DFT results

LDA run on orthorhombic Cd2MgO3 in #36 (remark: doubtful: it includes the strain energy of another functional's geometry) finished: energy of formation = -1.75 eV per atom
r2SCAN run on Ta6FeAl2 in P-62m finished: density of states within about 0.4 eV of the Fermi level = 0.598 states/eV per atom
r²SCAN+rVV10 run on Pt7Pd2 in P-31m finished: energy of formation = -0.02 eV per atom
HSEsol run on Ti4SiC2S in P-6m2, (11-20) surface, 4.6 Å film finished: computed band gap = 0.00 eV
PBEsol run on orthorhombic Ag3In in #69 finished: volume = 17.7 Å³ per atom [observed: Ag3In (Pm-3m): volume 17.79 Å³/atom (diffraction)]
PBEsol run on Ti4NbGe3 in I4/mcm (remark: without LO-TO splitting) finished: top optical phonon = 319 cm⁻¹
r²SCAN+rVV10 run on Th2N2S in P-3m1, As substituting for S, 1 in 6 (remark: doubtful: the moment doesn't fit the electron count, so bands are partly filled on this k-mesh) finished: net spin moment of the cell = 0.728 μB, largest spin moment on one atom = 0.231 μB
HSE06 run on tetragonal Ti5MoRu4 in #123 finished: computed band gap = 0.00 eV
SevenNet-0 (machine-learned potential) run on tetragonal La2PdO2 in #139, Gd_La center, 1 in 10 finished: substitution energy = -0.40 eV
r2SCAN run on orthorhombic SrPd12 in #71, neutral Va_Pd center (site 1 of 3), 26-atom cell, Pd-rich finished: defect formation energy = 1.22 eV
SevenNet-0 (machine-learned potential) run on GdGa3O6 in C2/m finished: energy of formation = -2.24 eV per atom
r²SCAN+D3(BJ)-ATM+SOC run on PtCu6Zn in P4/mmm, neutral Cu vacancy (site 2 of 2), 32-atom cell finished: density of states within about 0.4 eV of the Fermi level = 0.289 states/eV per atom
r2SCAN run on orthorhombic InNiO3 in #62, (100)-oriented surface, 10.6 Å film finished: mean distance to the nearest neighbour = 1.947 Å, distance between the film's outermost nuclei = 9.688 Å, shortest distance between two atoms = 1.856 Å
LDA run on stannite-type Cu2CdSnTe4, Bi_Cd center, 1 in 4 finished: computed gap between filled and empty levels = 0.000 eV
HSE06 run on Mn4Co3Ni in I4/mmm, (100) surface, 10.0 Å film finished: net moment = 2.59 μB per atom
r2SCAN run on BaCaGa2Si2 in P63/mmc, neutral Ca vacancy, 36-atom cell finished: mean outward shift of the defect site's first shell of neighbours = -0.135 Å, largest shift of a host atom = 0.321 Å
HSE06 run on CoNiCu4 in Cm, (010) surface, 3.7 Å film (remark: doubtful) finished: work function = 4.24 eV
PBEsol run on WRh in Pmma, (100) surface, 6.6 Å film finished: work function = 5.08 eV
r²SCAN+SOC run on Y2Pt5Si2 in P4/mmm, neutral Si vacancy, 36-atom cell, from the pure elements (remark: doubtful: it includes the strain energy of another functional's geometry) finished: defect formation energy = 2.29 eV
r2SCAN run on Rb2IrO2F4 in C2/m, (110) surface, 20.7 Å film finished: largest spin moment on one atom = 0.360 μB
HISS run on orthorhombic TlHgCl3 in #62, (010)-oriented surface, 6.4 Å film finished: electron affinity = 3.11 eV
LDA run on monoclinic Al2O3 in #14, (001)-oriented surface, 10.1 Å film finished: computed band gap = 2.48 eV [observed: bulk Al2O3 (α, R-3c): band gap 8.7 eV (single crystal)]
SOGGA run on tetragonal Pd2Si in #129, Al_Si center, 1 in 8 finished: density of states within about 0.4 eV of the Fermi level = 0.148 states/eV per atom
PBEsol run on tetragonal Fe9Pt2Ni in #123, neutral Va_Ni center, 48-atom cell finished: density of states within about 0.4 eV of the Fermi level = 1.215 states/eV per atom, spin polarisation near the Fermi level = -29.81 %, net spin moment of the cell = 98.15 μB, largest spin moment on one atom = 2.704 μB
SevenNet-0 (machine-learned potential) run on rhombohedral Cs4RbCuSb2 in #166 finished: elastic Debye temperature = 119.0 K
r2SCAN run on PdTl2 in I4/mcm, (101) surface, 10.9 Å film finished: mean distance to the nearest neighbour = 2.819 Å, distance between the film's outermost nuclei = 9.782 Å, shortest distance between two atoms = 2.735 Å
PBEsol run on orthorhombic SnSiGe2 in #21, neutral Va_Si center (site 1 of 2), 24-atom cell (remark: doubtful: it relaxed to a cell whose proportions differ from the given one's by over 8%) finished: computed gap between filled and empty levels = 0.000 eV
r2SCAN run on tetragonal Ba3Sn2 in #96, (100)-oriented surface, 6.5 Å film finished: work function = 2.31 eV
r2SCAN run on ScRh3 in Pm-3m finished: energy of formation = -0.66 eV per atom [observed: formation enthalpy -206.8 kJ/mol (powder, direct synthesis calorimetry)]
vdW-DF2 run on Y2Fe3Al in P63/mmc, (10-10) surface, 8.9 Å film finished: density of states within about 0.2 eV of the Fermi level = 1.178 states/eV per atom, spin polarisation near the Fermi level = -32.43 %, largest spin moment on one atom = 2.076 μB
r²SCAN+D3(BJ)-ATM run on monoclinic BaTiO3 in #15, (001)-oriented surface, 11.9 Å film finished: electron affinity = 1.37 eV [observed: BaTiO3 (P4mm): electron affinity 3.82 eV]
rVV10 run on tetragonal Al2CO in #122, (110)-oriented surface, 4.7 Å film finished: computed smallest direct gap = 0.711 eV